Simulation summary

r2SCAN gives Cu$_4$NiZr (#216) a heat of formation of -0.16 eV per atom.
r2SCAN+U predicts that Li3Mo4O8 (C2) has a density of 5.33 g/cm^3.
r2SCANh gives InAl3P4 (P21) a heat of formation of -0.67 eV per atom.
PBE predicts that Mn$_2$Li$_{10}$O$_7$ (#2) has a heat of formation of -1.72 eV per atom.
Experiment gives As2O3 (P21/c) a volume of 15.74 Å³/atom (diffraction). r2SCAN+D4 gives claudetite (As$_2$O$_3$) (#14) a mean atomic volume of 15.2 A^3/atom.
Measurements on AlN (P63mc) find a formation enthalpy of -75.6 kcal/mol, or -1.64 eV/atom (hexagonal, 298 K). r2SCAN gives w-AlN a heat of formation of -1.63 eV per atom.
In the lab, H2O (ice, P63/mmc) shows an optical gap of 7.4 eV (ultraviolet absorption edge). HSE06 predicts that H$_2$O (#141) has a computed minimum vertical gap between the valence and conduction bands of 7.80 eV.
r2SCAN predicts that Na$_7$K$_5$O$_6$ (#1) (ISPIN = 1) has a heat of formation of -1.23 eV per atom.